With r²SCAN, we obtain for Mn₂Pd₅Zn in No. 65 a calculated Eg of 0.00 eV.
With r²SCAN, we obtain for the (103) surface plane of DyIr₂Si₂ in No. 139 a surface energy per unit area of 1.89 J/m^2.
With r²SCAN, we obtain for Zr₂O in No. 164 a clean-limit London penetration depth (r2SCAN, with any spin-orbit correction) of 54 nm, a clean-limit coherence length (r2SCAN, with any SOC correction) of 3822 nm, a r2SCAN λ⟨ω²⟩ with spin-orbit correction where applied of 294 meV² and an ωln of 24.3 meV.
Calculations on Ta₂Nb₂C₃ in No. 12 with r²SCAN yield a mass density of 11.11 g/cm^3, an energy above the lowest-energy combination of other phases of 10 meV/atom and a Fermi-level density of states of 0.36 per eV per atom.
With r²SCAN, we obtain for Hf₄N₃ in No. 166 an incompressibility of 236 GPa.
With r2SCAN+U, we obtain for 2H-AgFeO₂ in No. 194 a heat of formation of -1.17 eV/atom.
With r²SCAN, we obtain for Lu2CoGe2 in C2/m (remark: the magnetic order is undecided) a magnetization M of 0.00 μB per atom.
With r2SCAN+rVV10, with independent particles, we obtain for Sc₂AgHg in No. 225 a film k at 365 nm of 1.67 and an optical constant n of the film at a wavelength of 365 nm of 2.48.
In the lab, Sr2CuMnO3S (P4/nmm) shows an ordered moment of 2.83 μB (for Mn, neutron powder diffraction). Calculations on Sr₂CuMnO₃S in No. 129 with r²SCAN (remark: the magnetic order is undecided) yield a maximum on-site magnetic moment of 3.24 μB, a volume magnetization μ0M of 0.40 T, a Fermi-level spin polarization magnitude of 78 % and an E(lowest non-FM order) − E(FM) of 0.0 meV per magnetic atom.
With r²SCAN, we obtain for Ti2VGe2 in P4/mbm a mass density of 6.29 g/cm^3, an energy above the lowest-energy combination of other phases of 71 meV/atom, a cohesive energy of 4.97 eV/atom and a Fermi-level density of states of 0.51 per eV per atom.
With r2SCAN+rVV10, we obtain for GeAs₂ in No. 55 a mass density of 5.13 g/cm^3, an energy above the lowest-energy combination of other phases of -22 meV/atom and a cohesive energy of 3.45 eV/atom.
With a learned potential, harmonic, on a structure that the potential relaxed and DFT didn't, we obtain for ScMg₂Au₃ in No. 164 a lowest Γ-point optical phonon frequency from a machine-learned potential (negative if imaginary) of 40 cm⁻¹, a highest Γ-point phonon frequency without LO-TO splitting (machine-learning potential) of 260 cm⁻¹, a lowest cell-doubling zone-boundary phonon frequency (MLIP, imaginary modes shown as negative) of 22 cm⁻¹, an imaginary soft-mode frequency from an ML potential (most negative value, 0 if none) of 0 cm⁻¹, an upper limit of the phonon spectrum predicted by an ML potential of 276 cm⁻¹ and a MLIP-predicted mean phonon wavenumber of 143 cm⁻¹.
Calculations on Ba₂ZnP₂ in No. 72 with r2SCAN+rVV10 yield a modulus of rigidity (G) of 23 GPa and a Young's modulus (Y) of 59 GPa.
With r2SCANh, we obtain for ordered Ba₀.₂Sr₀.₈O in No. 12 a calculated Eg (direct) of 4.24 eV, a calculated Eg (with SOC) of 4.16 eV, a mass density of 5.27 g/cm^3 and an energy above the lowest-energy combination of other phases of 17 meV/atom.
With r²SCAN, we obtain for AgGa2AsSe2 in I-4m2 (temperature: 600, carriers: electrons, doping: 19) an effective polar-mode energy Epo of 25 meV and an AMSET input longitudinal modulus of 94 GPa.
With r²SCAN, we obtain for Tb2Mg in I4/mmm a modulus of rigidity (G) of 22 GPa and a Young's modulus (Y) of 55 GPa.